DFT results

AlHfZrNbO8 (space group I-4) | DFT-r2SCAN (remark: doubtful) | harmonic average of the effective mass of holes over crystal directions 2.208 m_e
cotunnite (PbCl2) (space group Pnma) | DFT-PBEsol | computed maximum gap around the Fermi energy 3.708 eV | computed occupied-unoccupied gap 3.708 eV [experimental value: band gap 4.86 eV (probably a direct gap, at an unstated temperature, from optical spectra, on microcrystals embedded in NaCl)]
Ga2Al2N3As (space group Cm), neutral Al vacancy (next to 4 N), 32-atom cell | DFT-PBE | average nearest-neighbor outward relaxation at the defect site 0.458 Å | maximum change in position of a host atom 0.879 Å
Ge₅SiN₈ (space group R-3m, #166), O_{N} (next to 4 Ge), on 1 of 16 sublattice sites | DFT-PBE | ΔE_sub -1.0 eV
Pb4HfTiSn2O12 (space group I4mm) | DFT-PBEsol | mass density 9.174 g/cm3 | ⟨dNN⟩ 2.096 Å | a-axis lattice constant 5.720 Å | c lattice constant 16.43 Å | mean bond length at the Ti site for 6-fold coordination 1.984 Å | mean bond length at the Hf site for 6-fold coordination 2.071 Å
bcc tungsten(111) surface, 7.4 Å slab | MEAM (force field) | γ_surf 4.0 J/m^2 [experimental value: W (Im-3m): mean surface energy 2.9 J/m²]
PtIn₆Ge₂O₉ (space group Fm-3m, #225), neutral Va_{O} (14-fold site), 36 atoms per supercell, pure elements as reference | MACE-MPA-0 (machine-learned potential) | defect formation enthalpy ΔHf 2.9 eV
Mn2Sb (space group P4/nmm), (100) surface, 3.9 Å film | DFT-PBEsol (remark: not the ground state; doubtful) | spin polarization around the Fermi energy -33.70 %
Mn2Fe3 (space group Fmmm), (010) surface, 7.8 Å film | DFT-PBEsol | γ_surf 3.1 J/m^2
MoW₄(0001) surface (space group R-3m, #166), 9.1 Å slab | DFT-PBEsol | γ_surf 3.9 J/m^2
MoP2 (space group Cmc21), (010) surface, 11.1 Å film | DFT-PBE (remark: doubtful: it includes the strain energy of another functional's geometry) | γ_surf 1.3 J/m^2
Ti₂SiO₆ (space group C2, #5) | DFT-PBEsol | relative permittivity εr (electronic contribution, averaged over directions) 3.211 | directionally averaged long-wavelength refractive index 1.792